Simulation summary

crystal, symmetry, case, observed, functional, result
CuNaBr2, "R-3m, No. 166", -, -, PET-OMat-S (machine-learned potential), heat of formation -0.90 eV atom⁻¹
ordered CsSnCl1.5Br1.5, "P4mm, No. 99", -, "CsSnCl1.5Br1.5 (alloy, Pm-3m): band gap 2.26 eV (diffuse reflectance)", PW91, calculated band gap Eg 0.65 eV
AlInS3, "P63/mmc, No. 194", uniaxial [11-20] strain of +1%, -, DFT-PBEsol, lowest zone-center optical phonon frequency (negative if imaginary) 10.58 cm-1
defect chalcopyrite zinc aluminum selenide, -, "uniaxial ε_[001] = -3%, ε⊥ = 0", "unstrained ZnAl2Se4 (I-4): band gap 3.68 eV (single crystal, 10 K, direct, from A exciton series limit, E||c, excitonic reflection spectra)", DFT (r2SCAN), calculated minimum direct band gap 2.923 eV